Computed values

With GGA-PBEsol, we obtain for orthorhombic HfMnIr in Imma a DOS within ~0.2 eV of E_F of 0.894 states/eV per atom and a largest local magnetic moment (spin contribution) of 2.106 μ_B.
Calculations on tetragonal Y3CoZn2 in P4/mmm (under 3 GPa) with optPBE-vdW yield a spin polarisation near the Fermi level of -10.53 %, a largest local magnetic moment (spin contribution) of 0.797 μ_B, a MAE (positive for easy axis) of 0.004 meV per atom, a K_u of 0.034 MJ/m³ and an orbital part of the moment on the most strongly magnetic element of 0.055 μ_B.
With SCAN, we obtain for TiP-type HfAs in P63/mmc (+3% biaxial strain in the (0001) plane) a R(589 nm) of 47.92 %, an optical constant n at 589 nm of 2.754, an extinction coefficient at 589 nm of 2.657, an optical constant n at 193 nm of 1.810 and an extinction coefficient at 193 nm of 2.364.
Calculations on triclinic C32H34N2O2S2 in P-1 with r2SCAN+D3(BJ) yield a cell volume per atom of 9.0 A^3/atom. In experiments on C32H34N2O2S2 (P-1), the volume is 9.44 Å³/atom (173 K, diffraction).
With HSE, we obtain for CsRb2Ag3BiSb in R3m a ΔE_f of -0.38 eV/atom.
With GGA-PBEsol, we obtain for rhombohedral Ba2SnAl in R3m (remark: doubtful) a DOS within ~0.2 eV of E_F of 0.812 states/eV per atom and a ⟨v_F⟩ of 3.141 10⁵ m/s.
With GGA-PBEsol, we obtain for orthorhombic AgAlTe2 in Pna2_1 a ΔE_f of -0.29 eV/atom.
Calculations on Mg2Cd8S6TeSe3 in Pm (at 6 GPa) with GGA-PBEsol yield a calculated band gap of 0.84 eV.
With MACE-MPA-0 (machine-learned potential), we obtain for tetragonal copper nitroprusside (FeCuC5N6O) (biaxially strained by -0.8% in the (110) plane) a cell volume per atom of 19.7 A^3/atom.
With LAK, we obtain for trigonal ordered Al0.5In0.5N in P3m1 an electron effective mass of 0.19 m0.
With PET-OMat-S+D3(BJ) (machine-learned potential), we obtain for monoclinic Tl2TeS4 in C2/m (remark: without LO-TO splitting) a highest phonon wavenumber at q = 0 (without LO–TO splitting) of 299 cm⁻¹.
Calculations on monoclinic Rb2InGaAs2O in Cm (under 1 GPa) with PET-OMAD-S+D3(BJ) (machine-learned potential) yield a cell volume per atom of 23.4 A^3/atom.
With HSE, we obtain for tetragonal WRu3CoSi5 in P4mm a cell volume per atom of 12.2 A^3/atom.
Calculations on RbKSnCl6 in I-4 with PET-OMAD-S+D3(BJ) (machine-learned potential) yield a bulk modulus of 19 GPa.
Calculations on monoclinic C4S6 in P2_1/c with HSE06+D3(BJ) yield a calculated band gap of 2.22 eV.
With r²SCAN, we obtain for Mo2In2C in P63/mmc (+2% biaxial strain in the (0001) plane) a strain perpendicular to the (0001) plane of -1.124 %.